Computed values

At the MACE-MPA-0 (machine-learned potential) level, CaCdBi4O12 (Pm) shows a formation energy per atom of -1.19 eV/atom. At the DFT (PBEsol) level, the PbSn3O8 (100) surface (Cmmm, No. 65) (t_film = 10.2 Å) shows an average nearest-neighbour interatomic distance of 2.045 Å, a geometric slab thickness excluding atomic radii of 9.530 Å and a min. internuclear distance of 2.000 Å. At the PBE+D3(BJ) level, ZrS3 (zirconium trisulfide) (P21/m, No. 11) shows a mass density of 3.844 g/cm³, an average nearest-neighbour interatomic distance of 2.338 Å, an a of 5.084 Å, a unit cell dimension b of 3.609 Å, a c-axis lattice parameter of 8.891 Å and a conventional-cell β of 97.02 °. Measurements on ZrS3 (P21/m) find a density of 3.66 g/cm³ (monoclinic, 298 K) and a = 5.12, b = 3.62, c = 8.98 Å (powder X-ray diffraction, on the paper's own axes). At the PET-OMat-S (machine-learned potential) level, a neutral Si vacancy in Hf2Si (I4/mcm) (24-atom cell, Si-rich) shows an E_f of 3.28 eV. According to DFT (PBEsol), the Zr3CN2 (10-10) surface (P-3m1, No. 164) (t_film = 8.5 Å) has a density of states within about 0.2 eV of the Fermi energy of 0.337 states/eV per atom. According to r2SCAN meta-GGA, the (11-20) surface of LaY (R3m) (3.7 Å film) has a surface energy per unit area of 1.01 J m⁻². At the DFT-LDA level, YAg2 (I4/mmm, No. 139) shows a formation energy per atom of -0.37 eV/atom. Measurements on it find a formation enthalpy of -79.8 kJ/mol (high-temperature direct synthesis calorimetry). At the r2SCAN meta-GGA level, PdNiSi2 (Pmn21, No. 31) shows a cell volume per atom of 13.4 A^3/atom. According to PET-OMat-S (machine-learned potential), PbSi3GeC5 (R3m, No. 160) has a formation energy per atom of 0.36 eV/atom. At the DFT-LDA level, Ce2SiGe (Pmn21) shows an a of 3.863 Å, a unit cell dimension b of 8.155 Å, a c-axis lattice parameter of 5.682 Å, a mass density of 7.068 g/cm³, an average nearest-neighbour interatomic distance of 2.751 Å and a min. internuclear distance of 2.525 Å. According to DFT (PBEsol), a (001) film of W (about 14 Å thick) has a density of states within about 0.2 eV of the Fermi energy of 0.733 states/eV per atom. According to PBE+D3(BJ), V_{Ti}⁰ (next to 6 S) in TiSSe (P-3m1, No. 164) (24-atom simulation cell) has a mean outward displacement of first-shell atoms from the defect site of 0.011 Å and a largest displacement magnitude among host-lattice atoms of 0.065 Å. At the PBE+D3(BJ) level, an ultrathin sheet of TiSnS2Se2 (Cm, No. 8) (3L) shows an average nearest-neighbour interatomic distance of 2.505 Å, a thickness excluding van der Waals radii of 14.83 Å and a mean spacing of neighbouring layers of 5.904 Å. According to DFT (PBEsol), Cu_{Ag} in Na3AgO (R-3m, No. 166) (site fraction 1/7) has an a of 6.494 Å, a c-axis lattice parameter of 7.950 Å, an average nearest-neighbor distance at the 12-coordinate dopant site of 3.233 Å and a change in average atomic volume of -0.402 %. At the DFT-LDA level, the (100) surface of Pb5S4Se (I4/mmm) (8.3 Å film) shows an IP of 4.75 eV. At the r²SCAN+SOC level, Sb_{Si} (next to 6 Si, 5 Ti and 1 W) in WTi3Si2Ge2 (Pm, No. 6) (site fraction 1/8) shows a density of states within about 0.4 eV of the Fermi energy of 0.530 states/eV per atom. At the DFT (PBEsol) level, the (100) surface of HfZrAu4 (C2/m) (17.4 Å film) shows a surface energy per unit area of 1.80 J m⁻². At the rev-vdW-DF2 level, Hg4TeSO8 (P2, No. 3) shows a hole effective mass (harmonic mean over directions) of 0.573 m0 and a formation energy referenced to the P2/c phases of Hg2SO4 and Hg2TeO4 of 7.715 meV/atom. At the PET-OMat-S (machine-learned potential) level, Cd2AsI (R3m, No. 160) shows a G_VRH of 7.05 GPa, a VRH-averaged elastic modulus E of 18.58 GPa, an elastic constant C11 of 53.04 GPa, an elastic constant C12 of 25.51 GPa, an elastic constant C13 of 5.55 GPa and an elastic constant C33 of 14.34 GPa. At the DFT (PBEsol) level, the Cr3S4-type tricobalt tetraselenide (001) surface (t_film = 10.6 Å) shows a net magnetic moment μ of 0.00 Bohr magnetons per atom. At the PET-OMat-S (machine-learned potential) level, Ni4GeSi3 (Pm) shows a formation energy per atom of -0.42 eV/atom. According to PET-OMat-S+D3(BJ) (machine-learned potential), ordered W0.5Mo0.5S1.5Te0.5 (Pm, No. 6) (remark: without LO-TO splitting) has an ω_max(Γ) of 428 cm⁻¹. At the DFT (PBEsol) level, the LaCu2Ge2 (100) surface (I4/mmm, No. 139) (t_film = 6.3 Å) shows an average nearest-neighbour interatomic distance of 2.551 Å, a geometric slab thickness excluding atomic radii of 4.486 Å and a min. internuclear distance of 2.386 Å. According to DFT-LDA, Pb2ZrTiO6 (Amm2) (remark: doubtful: it includes the strain energy of another functional's geometry) has a formation energy per atom of -2.64 eV/atom. At the PBE+D3(BJ) level, ordered In0.75Ga0.25Se (Cm, No. 8) shows a formation energy per atom of -0.48 eV/atom. At the rVV10 level, In7Sb7S7P2Te12 (P1, No. 1) (middle pair) shows a theoretical ε(lowest unoccupied) − ε(highest occupied) of 0.000 eV. According to PET-OMat-S+D3(BJ) (machine-learned potential), Bi2V2O7Cl (P1, No. 1) (middle pair) has a binding energy E_b of the defect pair (negative for attraction) of -0.077 eV. At the DFT (PBE) level, V_{Ga}⁰ in ordered In1.5Ga0.5O3 (R3, No. 146) (40-atom simulation cell) shows a mean outward displacement of first-shell atoms from the defect site of 0.218 Å and a largest displacement magnitude among host-lattice atoms of 0.257 Å. According to DFT-LDA, spinel copper thiochromite (remark: doubtful: it includes the strain energy of another functional's geometry) has a formation energy per atom of -0.71 eV/atom. At the PBE+D3(BJ) level, the CaCd2P2 (11-20) surface (P-3m1, No. 164) (t_film = 8.6 Å) shows a surface energy per unit area of 1.03 J m⁻². At the optB88-vdW level, YBiTe3 (R3m, No. 160) (+0.8% biaxial strain in the (0001) plane) shows a theoretical largest eigenvalue gap in the neighborhood of the Fermi level of 0.899 eV and a theoretical ε(lowest unoccupied) − ε(highest occupied) of 0.899 eV. At the vdW-DF-C09 level, CrOCl (Pmmn) shows a net magnetic moment μ of 1.00 Bohr magnetons per atom.